According to r2SCAN, Pd₃Pt₂ in I4/mmm, tetragonal ((110) in-plane biaxial strain of +1.5%) has an average volume per atom of 15.1 Å3/atom.

At the PBEsol level, Zn₃Mg₂Se₃S₂ in Cm, monoclinic shows a bulk modulus B of 61 GPa.

According to PET-OMat-S (machine-learned potential), Ni4GaAl3 in P4/mmm has an average volume per atom of 12.1 Å3/atom.

At the r2SCAN+rVV10 level, MnCo in R3̄m, rhombohedral shows a computed band gap of 0.00 eV.

According to optB86b-vdW, NiTi₂La in P4/mmm, tetragonal (lattice fixed to that of LaSc₂Ni) has a density of electronic states g(E) within roughly 0.2 eV on either side of the Fermi level of 2.111 states/eV per atom and a mean Fermi velocity ⟨v_F⟩ of 1.683 10⁵ m/s.

At the r2SCAN+D3(BJ) level, SrCa3S4 in P4/mmm (-0.75% uniaxial strain along [110]) shows a ΔE vs. the undeformed cell of 0.575 meV atom⁻¹ and a tension-positive uniaxial stress of -1.046 GPa.

At the r2SCAN-L level, RuAl2 in I4/mmm shows an average volume per atom of 13.7 Å3/atom.

At the PBEsol level, TaO2F in Imma shows a low-frequency dielectric constant of 54.3. In experiments on TaO2F (alloy, Pm-3m), the static permittivity is 60 (film, impedance analyser).

At the r2SCAN level, Cr₃Sr₂As₂O₂ in I4̄m2, tetragonal ((001) in-plane biaxial strain of -2%) shows an average volume per atom of 16.7 Å3/atom.

At the HSE06 level, IrTi in Cmmm, orthorhombic shows a computed band gap of 0.00 eV. In the lab, IrTi (phase not stated) shows a band gap of 0 eV (a metal, no gap).

According to PBEsol, Hg₄SiGe₃Te₄ in P3m1, trigonal has a lowest Γ-point phonon frequency excluding acoustic modes (imaginary reported as negative) of 43.91 cm-1.

At the PET-OMAD-S (machine-learned potential) level, K2MgSnSe4 in I-4 (remark: doubtful: the cell is unstable against strain in DFT) shows an elastic constant C11 of 52.08 GPa, an elastic constant C12 of 18.18 GPa, an elastic constant C13 of 15.16 GPa, an elastic constant C33 of 18.03 GPa and an elastic constant C44 of 8.22 GPa.

At the r2SCAN level, TiGeO₄ in I4̄m2, tetragonal ((001) in-plane biaxial strain of +1%) shows a ΔE vs. the undeformed cell of 1.905 meV atom⁻¹ and a direction-averaged in-plane stress σ_ip (positive for tension) of 3.058 GPa.

According to PET-OMAD-S+D3(BJ) (machine-learned potential), Bi₂Au₃Rb₂Cs in R3̄m, rhombohedral has a lowest Γ-point phonon frequency excluding acoustic modes (imaginary reported as negative) of 32.70 cm-1.

According to PBE0+SOC, ZnCd₄Se₂Te₃ in R3m, rhombohedral has a computed band gap of 1.42 eV.

According to r2SCAN, In₂NiPd in Fm3̄m, cubic has an elastic constant C44 of 57.47 GPa, a ν_VRH of 0.382, a polycrystalline longitudinal sound velocity of 4.259 km s⁻¹, a speed of sound (shear waves, polycrystal) of 1.863 km s⁻¹ and a Debye temperature (elastic) of 246.3 K.

At the PBEsol+DMFT level, Ni₂RhLu₃ in P4/mmm, tetragonal shows a largest screened d-shell local moment in the paramagnetic phase of 0.082 μB, a highest instantaneous on-site magnetic moment of the d electrons of 1.196 μB and a ratio of the quasiparticle effective mass to the band mass of 1.151.

At the r2SCAN+SOC level, WRu3 in Pmmn shows a computed band gap of 0.00 eV.

According to BEEF-vdW, WLuO₄ in P2/c, monoclinic (15 GPa) has an average volume per atom of 11.3 Å3/atom.

At the r2SCAN level, GaHg₂CuSe₄ in I4̄, tetragonal shows a lowest Γ-point phonon frequency excluding acoustic modes (imaginary reported as negative) of 28.71 cm-1, a κ_l,avg (300 K) of 1.094 W/(m K), a lattice thermal conductivity perpendicular to the c axis at 300 K of 1.132 W/(m K), a c-axis lattice thermal conductivity at 300 K of 1.019 W/(m K) and an orientation-averaged phonon thermal conductivity at 300 K for isotopically pure material of 1.098 W/(m K).

According to PBEsol, thallium hafnium bromide (Tl₂HfBr₆) in C2/m, monoclinic has a hole effective mass (harmonic mean over directions) of 1.307 mₑ.

At the PBEsol level, ZnHgS2 in Pmn21 shows a lowest Γ-point phonon frequency excluding acoustic modes (imaginary reported as negative) of 14.78 cm-1.

According to LDA, hexagonal GeSb4Te7 in P-3m1 (+0.8% uniaxial strain along [1-100]) has a lowest Γ-point phonon frequency excluding acoustic modes (imaginary reported as negative) of 20.85 cm-1.

At the PBEsol level, ZnAu₄Mg₃ in P4/mmm, tetragonal shows a computed band gap of 0.00 eV.